First-principles data

| Crystal | Symmetry | System | measured | Method | Remark | Result |
|---|---|---|---|---|---|---|
| CsPSSe2 | Immm | (110) facet, film thickness 17.0 Å | - | HSE06 | - | calculated direct gap E_g,dir 2.527 eV |
| CdSnSb2 | - | (110)-oriented slab, about 14 Å thick, with phosphorus in place of the outermost antimony | - | HSE06 | - | calculated direct gap E_g,dir 0.997 eV |
| SnS2 | R-3m | two-dimensional (2D) nanosheet, 3 layers thick | bulk SnS2 (P-3m1): smallest direct gap 2.88 eV (optical measurement) | HSE06+D3 | - | calculated direct gap E_g,dir 2.691 eV; hole conductivity effective mass (directional harmonic mean) 0.502 m_e |
| AlSiCN | P3m1 | (11-20) facet, film thickness 7.7 Å | - | HSEsol | - | calculated direct gap E_g,dir 3.054 eV |
| Mg2GeSi2O8 | C2/m | (001) facet, film thickness 15.2 Å | - | HSE06 | - | calculated direct gap E_g,dir 4.245 eV |
| CsHO | Pnma | (010) facet, film thickness 8.6 Å | - | r2SCAN | - | calculated direct gap E_g,dir 3.019 eV |
| SnGe3Se3Te | Cm | (010) surface, 10.1 Å film | - | HSE06 | - | calculated direct gap E_g,dir 1.418 eV |
| MgHgS2 | Cm | (010) surface, 5.7 Å film | - | HSE06 | - | calculated direct gap E_g,dir 3.155 eV |
| RaSr2F6 | I4/mmm | - | - | HSE06 | - | calculated direct gap E_g,dir 8.245 eV |
| Hg3Zn2Te5 | R3m | (11-20) surface, 6.7 Å film | - | HISS | - | calculated direct gap E_g,dir 2.008 eV |
| HgGa2Se2 | - | (010) film, about 9 Å thick ({11-20} on the underlying hexagonal axes), with S for the outermost Se | - | HSE06 | - | calculated direct gap E_g,dir 1.565 eV |
| InSbTe2 | R3m | (11-20) facet, film thickness 4.3 Å | - | HSE06 | - | calculated direct gap E_g,dir 1.545 eV |
| Al2GeO5 | Cmcm | (001) facet, film thickness 14.2 Å | - | sX-LDA | - | calculated direct gap E_g,dir 5.224 eV |
| Ge4Si | C2/m | (100) facet, slab thickness 11.5 Å, H-passivated | Si0.2Ge0.8 (hexagonal (lonsdaleite, 2H) random alloy, P63/mmc): band gap 0.57 eV (nanostructure, 4 K, photoluminescence) | HSE06@PBE | - | calculated direct gap E_g,dir 1.790 eV |
| Ag2TeI6 | P-31m | sheet, 1 layer | - | HSE06+D3 | - | calculated direct gap E_g,dir 2.519 eV |
| Na2SrO2 | P-3m1 | (11-20) facet, film thickness 11.2 Å | - | r2SCAN | - | calculated direct gap E_g,dir 2.366 eV |
| CdHg2SeTe2 | Cmc21 | (100) facet, film thickness 13.5 Å | - | PBEsol | - | calculated direct gap E_g,dir 0.712 eV |
| Ca2SnSe4 | Pbam | (010) facet, film thickness 11.7 Å | - | HSEsol | - | calculated direct gap E_g,dir 1.461 eV |
| InGa2As2Sb | I-4m2 | (100) facet, film thickness 10.5 Å | - | PBEsol | - | calculated direct gap E_g,dir 0.416 eV |
| CaMgP2Se6 | R3 | two-dimensional (2D) nanosheet, 4 layers thick | - | HSE06+D3 | - | calculated direct gap E_g,dir 3.157 eV |
| SnGe | P63/mmc | (0001) surface, 7.1 Å film, hydrogen-capped | - | HSE06 | - | calculated direct gap E_g,dir 0.671 eV |
| Ba2CaMoO6 | C2/m | (010) facet, film thickness 11.7 Å | - | HSE06 | - | calculated direct gap E_g,dir 3.575 eV |
| Sr2CrN3 | P-1 | - | - | HISS | - | calculated direct gap E_g,dir 2.578 eV |
| Cs3Rb2I5 | C2/m | (100) facet, film thickness 15.3 Å | - | HISS | - | calculated direct gap E_g,dir 4.167 eV |
| CdZnO2 | Cmc21 | - | - | HSE12 | - | calculated direct gap E_g,dir 1.810 eV |
| W4MoS7Se3 | Cm | - | - | HSE06+D3(BJ) | doubtful: the k-points may have missed a band edge, or a crossing of bands | calculated direct gap E_g,dir 2.283 eV |
| MgCuP | P-62m | (10-10) facet, film thickness 21.7 Å | - | r2SCAN | doubtful: the gap is so narrow that the bands may be crossed or inverted | calculated direct gap E_g,dir 0.158 eV |
| Ag2HgSiS3Te | Cm | - | - | HSE06 | - | calculated direct gap E_g,dir 1.394 eV |
| Sr3SeTe2 | Immm | (001) facet, film thickness 13.8 Å | - | HSEsol | - | calculated direct gap E_g,dir 2.281 eV |
| Ba2Se3 | Cmc21 | (010) facet, film thickness 4.4 Å | - | HSE12 | - | calculated direct gap E_g,dir 3.167 eV |
| NaAuSe2 | P21/c | - | - | HISS | - | calculated direct gap E_g,dir 1.996 eV |
| CdSnAsSb | R3m | (11-20) surface, 8.9 Å film | - | HSE06 | - | calculated direct gap E_g,dir 1.015 eV |